Simulation summary

With r2SCAN, we obtain for InCo2Nb2 (space group P4/mbm) a V/N of 15.2 Å^3/atom.
With r2SCAN, we obtain for CaSrF4 (space group P4/mmm) (3 + 3 superlattice) a theoretical energy band gap of 7.63 eV.
With MACE-MPA-0 (machine-learned potential), we obtain for SrFeCoP2 (space group I-4m2) a Hill shear modulus of 45.91 GPa, a Hill Young's modulus EH of 118.2 GPa, a stiffness matrix element C11 of 196.2 GPa, a stiffness matrix element C12 of 53.43 GPa, a stiffness matrix element C13 of 64.62 GPa and a stiffness matrix element C33 of 105.7 GPa.
With PET-OMat-S (machine-learned potential), we obtain for Ni3PdCo2 (space group P3m1) an incompressibility of 185 GPa.
With HSE06, we obtain for NbTaK2O6 (space group R3m) (1 + 1 superlattice) (remark: doubtful: two programs disagree under PBEsol) a theoretical energy band gap of 3.58 eV. Measurements on KTa0.5Nb0.5O3 (alloy) find a band gap of 3.6 eV.
Calculations on PdRhAl4 (space group P4/nmm) (2 + 2 superlattice) with r2SCAN yield a calculated density of 5.226 g/cc, an average nearest-neighbor distance of 2.532 Å, a lattice constant a of 4.143 Å, a cell parameter along the c axis of 11.74 Å, an average distance d_avg from Pd to the 8 nearest atoms of 2.553 Å and an average distance d_avg from Rh to the 8 nearest atoms of 2.525 Å.
With PET-OMat-S (machine-learned potential), we obtain for Mo6RhGa (space group Pm-3) a V/N of 15.3 Å^3/atom.
With BEEF-vdW, we obtain for 1T-platinum diselenide (space group P-3m1) (remark: doubtful: it relaxed to a cell whose proportions differ from the given one's by over 8%) a Hill shear modulus of 14.68 GPa, a Hill Young's modulus EH of 35.72 GPa, a stiffness matrix element C11 of 125.0 GPa, a stiffness matrix element C12 of 35.70 GPa, a stiffness matrix element C13 of 8.23 GPa and a stiffness matrix element C33 of 2.84 GPa. When PtSe2 (layered, P-3m1) is measured, the C33 is 31.8 GPa (film, low-frequency Raman and coherent phonon spectroscopy).
Calculations on Ce2Se2BrCl (space group P-4m2) (1 + 1 superlattice) with SevenNet-l3i5 (machine-learned potential) yield a V/N of 25.7 Å^3/atom.
Calculations on Zr3Hf3Ge2N (space group P-31m) (2 + 2 superlattice) with PET-MAD-S 1.6 (machine-learned potential) yield a stiffness matrix element C44 of 45.47 GPa, an isotropic Poisson ratio (VRH) of 0.299, a polycrystalline longitudinal sound velocity of 4.369 km/s, an isotropic aggregate VS of 2.339 km/s and an elastic-constant Debye temperature TD of 286.0 K.
With HSE06, we obtain for tungsten diboride (space group R-3m) a V/N of 9.5 Å^3/atom. Experiment gives WB2 (P6/mmm) a volume of 8.03 Å³/atom (diffraction).
Calculations on La2Se3 (space group P21/m) with PET-OMat-S (machine-learned potential) yield a V/N of 30.7 Å^3/atom.